With HSEsol, we obtain for CdZn₃S₃Se [P3m1] (constrained to the MgZn₃S₃Se lattice) a calculated smallest direct gap of 2.638 eV.
With DFT-PBEsol, we obtain for PbAl₂SnO₆ [R3] (remark: doubtful: it includes the strain energy of another functional's geometry) a formation energy of -2.18 eV per atom.
With DFT-PBE, we obtain for Sr₂PH [P4/mmm] a bulk modulus of 39 GPa.
Calculations on GaAlAs₂ [Cm] (under uniaxial strain of +1.6% in the [100] direction) with DFT (LDA) yield a hole mass (harmonic mean over directions) of 0.133 m_e.
With DFT-PBEsol, we obtain for AuGaAl [F4̄3m] a density of states within about 0.2 eV of the Fermi level of 0.292 states/eV per atom, a mean Fermi velocity of 11.54 10⁵ m/s, a shear modulus (Hill average) of 29.86 GPa, a Young's modulus (Hill average) of 81.97 GPa, an elastic constant C11 of 132.6 GPa and an elastic constant C12 of 94.79 GPa.
Calculations on Ba₃Al₂ZrO₈ [Cm] with DFT-PBEsol yield a hole mass (harmonic mean over directions) of 1.718 m_e.
Calculations on MgZnF4 [P-421m] (+2% biaxial strain in the (001) plane) with DFT-r2SCAN yield a calculated band gap of 5.34 eV.
With DFT-PBE, we obtain for AuVTe₂ [P3̄m1] (remark: not the ground state) a density of states within about 0.4 eV of the Fermi level of 0.764 states/eV per atom and a largest spin moment on one atom of 2.095 μB.
With DFT-PBE, we obtain for HfZrO4 [P-4m2] (+1.6% uniaxial strain along [110]) (remark: without LO-TO splitting) a highest zone-center phonon frequency of 628 cm⁻¹.
With DFT-r2SCAN, we obtain for InGa₂N₃ [P6₃mc] a volume of 12.8 Å³ per atom.
Calculations on delafossite ScCuO2 [R-3m] (+2.4% uniaxial strain along [0001]) with MS2 yield a calculated smallest direct gap of 2.177 eV. As measured, unstrained ScCuO2 (3-layer polytype, R-3m) has an optical gap of 3.88 eV (powder, UV-vis absorption spectra).
Calculations on HfZrN₂ [P6̄m2] with PW91 (remark: doubtful) yield a mean Fermi velocity of 4.619 10⁵ m/s.
Calculations on Sr₂HfTiO₆ [I4/m] with DFT-PBE (remark: doubtful) yield a hole mass (harmonic mean over directions) of 1.866 m_e.
With DFT-PBEsol, we obtain for SiGe [P6₃mc] (-4.5% biaxial strain parallel to (0001), zero out-of-plane strain) (remark: doubtful: differences from other cells or methods may come from unequal k-meshes, smearings or other settings; without LO-TO splitting) a highest zone-center phonon frequency of 534 cm⁻¹. Experimentally, Si0.5Ge0.5 (diamond-type random alloy, Fd-3m) has a highest zone-centre phonon of 490 cm⁻¹ (film, 300 K, Raman scattering).
With GW (G0W0 from PBE), we obtain for Sn₄SSeTe₂ [Pm] a calculated band gap of 0.96 eV.
Calculations on HfSn₂S₆ [C2/m] (pressure: 1.5 GPa) with HSE06@PBE yield a calculated band gap of 1.16 eV.
With DFT (LDA), we obtain for SnP₂ [P2₁/m] a volume of 21.3 Å³ per atom.
Calculations on cristobalite-type BAsO₄ (+3% biaxial strain parallel to (001), zero out-of-plane strain) with DFT-PBEsol yield a mean distance to the nearest neighbour of 1.520 Å, a shortest distance from B to its first shell of neighbours of 1.479 Å and a longest distance from B to its first shell of neighbours of 1.479 Å.
With SevenNet-0 (machine-learned potential), we obtain for Zr₃Al₃C₅ [P6₃/mmc] a volume of 12.4 Å³ per atom.
Calculations on Si₂N₂O [Cmc2₁] (+2.4% biaxial strain parallel to (001), zero out-of-plane strain) with HSE06@PBE yield a calculated smallest direct gap of 6.111 eV.
With DFT-PBE, we obtain for In₄ISe₂S [Cm] a density of 5.009 g/cm³, a mean distance to the nearest neighbour of 2.782 Å, a lattice constant a of 11.93 Å, a lattice constant b of 7.036 Å, a lattice constant c of 8.463 Å and a β of the conventional cell of 133.6 °.
With PET-OMAD-S (machine-learned potential), we obtain for Y₂ScGaN₄ [P4mm] a lowest optical phonon at the zone centre (negative if imaginary) of -214.1 cm⁻¹.
Calculations on L21 LuAu₂In with DFT-PBE yield a density of states within about 0.2 eV of the Fermi level of 0.419 states/eV per atom and a mean Fermi velocity of 9.007 10⁵ m/s.
With GFN1-xTB (tight binding), we obtain for Cu [Fm3̄m] (biaxially strained by +1.6% in the (001) plane) a volume of 14.0 Å³ per atom. Experiment gives unstrained Cu (Fm-3m) a volume of 11.79 Å³/atom (293 K, diffraction).